Task: estimate the optB86b-vdW result for BiZn(OH)Te2·3H2O (Cm).
Answer: volume 14.9 Å³/atom

Task: estimate the r2SCAN result for Y2NS (No. 166).
Answer: volume 17.7 Å³/atom

Q: What does r2SCAN+rVV10 give for RhSn3 (No. 64)?
A: The volume is 21.6 Å³/atom.

Measurements on CH2ClF (P21) find a volume of 13.39 Å³/atom (30 K, diffraction).
Task: estimate the rev-vdW-DF2 result for CH2ClF (P21).
Answer: volume 13.4 Å³/atom

Task: estimate the r2SCAN result for ZrNF (No. 59).
Answer: volume 13.0 Å³/atom

When CsCuO (Cmcm) is measured, the volume is 25.60 Å³/atom (diffraction).
Task: estimate the r2SCAN+U result for CsCuO (Cmcm).
Answer: volume 26.0 Å³/atom

Q: What does r2SCAN give for BaThInP3 (No. 63)?
A: The volume is 28.3 Å³/atom.

Task: estimate the r2SCAN result for SnGeTeSe (Cm).
Answer: volume 28.4 Å³/atom